Co$_{3}$Sb$_{4}$O$_{6}$F$_{6}$ (R3) / r2SCAN+U / largest local moment: 2.63 μ_B / spontaneous magnetization: 0.00 T / FM stabilisation energy against the most favourable competing order: -31 meV per magnetic atom
BiRuSe (P2$_{1}$/c) / r2SCAN / theoretical density: 10.15 g/cm³ / energy relative to competing phases: -39 meV atom⁻¹ / E$_{coh}$: 4.00 eV atom⁻¹
TaSbO$_{4}$ (Pnna) / r2SCAN / magnetic moment: 0.0 μB/atom
potassium dititanate (K$_{2}$Ti$_{2}$O$_{5}$) (C2/m) / r2SCAN / theoretical smallest direct band-gap energy E$_{g}$,dir: 3.81 eV
α-tin selenide / r2SCAN+rVV10 / E$_{exf}$ per unit area: 32.1 meV/Å²
orthorhombic-I ZrO2 (Pbca) / HSE06 / atomic volume: 11 A^3/atom; vs measured: ZrO2 (P21/c): volume = 11.73 Å³/atom (298 K, diffraction)
MgZrN2 (P3m1) / r2SCAN / incompressibility: 176 GPa
LaFeB (P4/nmm) / r2SCAN+rVV10 / atomic volume: 18 A^3/atom